DFT results

| Compound | Space group | Case | experimental value | Method | Remark | Result |
|---|---|---|---|---|---|---|
| monoclinic Zn3Al3SbAs2Se3 | Cm | - | - | r²SCAN | - | reciprocal of the direction-averaged inverse hole effective mass 0.266 m_0; alloy formation enthalpy from the R3m parent compounds ZnAlAsSe and ZnAlSbSe 2.178 meV per atom |
| monoclinic YMoN3 | P2_1/m | - | - | r²SCAN | - | ΔH_f -1.11 eV atom⁻¹ |
| A15 Fe | - | +1.2% biaxial strain in the (001) plane | unstrained Fe (Im-3m): volume 11.78 Å³/atom (diffraction) | PBEsol | - | cell volume per atom 11.1 Å^3/atom |
| hexagonal MoCu3 | P6_3/mmc | on the lattice of MoIr3 | - | AM05 | doubtful: the average over energy may be far from the value at the Fermi level itself, and can even change the other way | density of electronic states g(E) within roughly 0.2 eV on either side of the Fermi level 0.962 states/eV per atom |
| BaSrMo2O8 | Pm | -1.6% biaxial strain in the (100) plane | - | HSE06 | - | lattice parameter along the a axis 4.707 angstrom; lattice constant b 5.762 angstrom; lattice parameter c 7.376 angstrom; mass per unit volume 4.543 g/cm³; mean NN distance 1.877 angstrom; smallest first-neighbour distance of molybdenum 1.736 angstrom |
| tetragonal BaIr2Sb2 | I4/mmm | - | - | HISS | without LO-TO splitting | highest phonon wavenumber at q = 0 (without LO–TO splitting) 215 1/cm |
| orthorhombic Mn5Ru | Cmmm | - | - | SevenNet-0 (machine-learned potential) | doubtful: it relaxed to a cell whose proportions differ from the given one's by over 8% | ΔH_f -0.07 eV atom⁻¹ |
| orthorhombic PtSnSb | Pmn2_1 | - | - | MS-PBEl | doubtful: it includes the strain energy of another functional's geometry | ΔH_f -0.52 eV atom⁻¹ |
| monoclinic MoAs2 | C2/m | at 20 GPa | - | r²SCAN | - | bulk modulus K 239 GPa |
| tetragonal ordered Sc0.5Ga0.5N | P4/nmm | - | - | LDA | - | computed band-gap energy 0.26 eV |
| rhombohedral NaBiTe2 | R-3m | - | - | PBEsol | - | computed band-gap energy 1.03 eV |
| B4 MgSe | - | +1.5% biaxial strain in the (11-20) plane | unstrained MgSe (zinc blende, F-43m): band gap 4.05 eV (300 K) | M06-2X | - | computed band-gap energy 5.66 eV |
| tetragonal Zr4CoPd | I422 | - | - | r²SCAN | - | density of electronic states g(E) within roughly 0.4 eV on either side of the Fermi level 1.206 states/eV per atom; maximum phonon frequency at Γ (simulation cell) 205.9 1/cm |
| CuAgSi2N2O2 | Pm | - | - | MACE-MPA-0 (machine-learned potential) | - | cell volume per atom 13.6 Å^3/atom |
| monoclinic Sr2TlTaO6 | C2/m | - | - | PBEsol | - | cell volume per atom 14.0 Å^3/atom |
| trigonal NaLiZrF6 | P312 | - | - | HSE06 | - | cell volume per atom 13.7 Å^3/atom |
| γ-MoC | P-6m2 | - | - | sX-LDA | - | density of electronic states g(E) within roughly 0.2 eV on either side of the Fermi level 0.180 states/eV per atom; average v_F 6.272 10⁵ m/s |
| cubic Fr2LuInI6 | Fm-3m | - | - | DD-RSH-CAM | - | computed band-gap energy 4.00 eV |
| orthorhombic HfTi2Fe3Al6 | Imm2 | on the lattice of HfTi2Ru3Al6 | - | PBEsol | - | lowest zone-center optical phonon frequency (negative if imaginary) 82.64 1/cm |
| AlB2N3 | P3m1 | -0.5% uniaxial strain along [11-20] | - | PET-OMAD-S (machine-learned potential) | - | E_strained − E_unstrained 0.264 meV per atom; σ (uniaxial, tension positive) -2.401 GPa |
| rhombohedral SrCa2TeO6 | R-3 | - | - | r²SCAN | - | m_e* 0.50 m_0 |
| trigonal InGa3P3Sb | P3m1 | - | - | PET-OMat-S (machine-learned potential) | - | cell volume per atom 24.4 Å^3/atom |
| MnSe | R-3m | - | - | LDA | - | magnetization M 0.00 μB/atom |
| tetragonal NbNi2Si3 | P-4m2 | on the lattice of VNi2Si3 | - | SevenNet-l3i5 (machine-learned potential) | without LO-TO splitting | highest phonon wavenumber at q = 0 (without LO–TO splitting) 449 1/cm |
| monoclinic BaAs2 | C2/c | - | - | HSE06 | doubtful | lowest zone-center optical phonon frequency (negative if imaginary) 18.22 1/cm |
| tetragonal ordered AuBr0.5I0.5 | P-42_1m | - | - | r2SCAN+D3(BJ) | - | cell volume per atom 29.8 Å^3/atom |
| monoclinic Y3Sc2GaN6 | C2/m | on the lattice of Y3Sc2InN6 | - | r²SCAN | - | computed minimum vertical band gap 0.989 eV |
| hexagonal ZrAuIn | P-6m2 | - | - | r2SCAN+SOC | doubtful: the cell's symmetry or starting geometry may have kept it from a lower structure | density of electronic states g(E) within roughly 0.4 eV on either side of the Fermi level 0.565 states/eV per atom |
| orthorhombic ordered Cs0.5Rb0.5Te | Pmc2_1 | +2% biaxial strain in the (001) plane, other dimensions held | - | PBEsol | without LO-TO splitting | highest phonon wavenumber at q = 0 (without LO–TO splitting) 157 1/cm |
| chalcopyrite ZnSnP2 | - | +0.8% biaxial strain in the (100) plane | - | PET-OMat-S+D3(BJ) (machine-learned potential) | - | E_strained − E_unstrained 0.941 meV per atom; avg. in-plane stress (+ = tension) 0.812 GPa |
| Ta6IrPd | I4/mmm | - | - | rVV10 | - | cell volume per atom 17.8 Å^3/atom |
| Al2B3N5 | Imm2 | -1% biaxial strain in the (001) plane | - | r²SCAN | - | E_strained − E_unstrained 2.832 meV per atom; avg. in-plane stress (+ = tension) -5.699 GPa |